{"compound": "cubic rubidium triiodoplumbate", "method": "SevenNet-l3i5 (machine-learned potential)", "VRH shear modulus G [GPa]": 6.42, "Hill Young's modulus E_H [GPa]": 17.52, "elastic stiffness coefficient c11 [GPa]": 45.02, "elastic stiffness coefficient c12 [GPa]": 9.88, "elastic stiffness coefficient c44 [GPa]": 2.76, "ν_VRH": 0.365}
{"compound": "PtNi3Ti2Si2", "space_group": "Pm, no. 6", "method": "GGA-PBE", "near-Fermi-level density of states (DOS, window half-width ≈ 0.2 eV) [states/eV per atom]": 0.468}
{"compound": "Hf3Zr2S10", "space_group": "P-3m1, no. 164", "system": "applied [1-100]–[11-20] shear of +4.5%", "method": "HSE06@PBE", "computed band-gap energy [eV]": 1.57}
{"compound": "ScGaAl2N4", "space_group": "P3m1, no. 156", "method": "WC", "hole effective mass (harmonic mean over directions) [mₑ]": 0.694}
{"compound": "In4GaP2As3", "space_group": "Imm2", "system": "+2% biaxial strain in the (100) plane", "method": "GGA-PBE", "average volume per atom [Å3/atom]": 27.9}
{"compound": "orthorhombic perovskite MgTiO3", "space_group": "Pnma", "method": "GGA-PBEsol", "average volume per atom [Å3/atom]": 9.8, "measured": "MgTiO3 (R-3): volume 10.25 Å³/atom (diffraction)"}
{"compound": "Ga6AlP3As4", "space_group": "R3m", "method": "PET-OMat-S (machine-learned potential)", "bulk modulus B_0 [GPa]": 66}
{"compound": "aurous chloride", "space_group": "P63/mmc, no. 194", "method": "HSE", "computed band-gap energy [eV]": 0.81}
{"compound": "Ga2PAs", "space_group": "Cmm2, no. 35", "system": "uniaxially strained by -3% along [100], zero transverse strain", "method": "GFN1-xTB (tight binding)", "ΔE vs. the undeformed cell [meV/atom]": 7.907, "uniaxial stress (+ tensile, − compressive) [GPa]": -3.744}
{"compound": "InGa3Al2As6", "space_group": "Cm, no. 8", "method": "SCAN", "remark": "doubtful: it includes the strain energy of another functional's geometry", "E_form [eV per atom]": -0.43}
{"compound": "aluminium nitride", "system": "atomically thin sheet", "method": "PBE0@PBE", "IP [eV]": 6.61}
{"compound": "BaSe", "space_group": "P63/mmc", "system": "at 0.5 GPa, started as P63/mmc", "method": "GGA-PBE", "remark": "doubtful: it includes the strain energy of another functional's geometry", "relative enthalpy (rocksalt structure taken as zero) [meV/atom]": 63.48}
{"compound": "LiV2O4", "space_group": "Fd-3m, no. 227", "system": "under biaxial strain of -0.75% in the (001) plane", "method": "r²SCAN", "net magnetization [Bohr magnetons per atom]": 0.43}
{"compound": "WMo3S6Se2", "space_group": "Pm, no. 6", "method": "r2SCAN+D3(BJ)", "lattice constant a [Å]": 5.541, "b lattice parameter [Å]": 3.203, "unit-cell edge length c [Å]": 12.54, "ρ_calc [g/cm^3]": 6.133, "average nearest-neighbour interatomic distance [Å]": 2.419, "conventional unit-cell parameter β [degrees]": 90.02}
{"compound": "PdNi3Ge4", "space_group": "Pm, no. 6", "method": "GGA-PBE", "E_form [eV per atom]": -0.27}
{"compound": "Mg5HgSe2Te4", "space_group": "P3m1", "method": "PET-MAD-S 1.6 (machine-learned potential)", "E_form [eV per atom]": -1.04}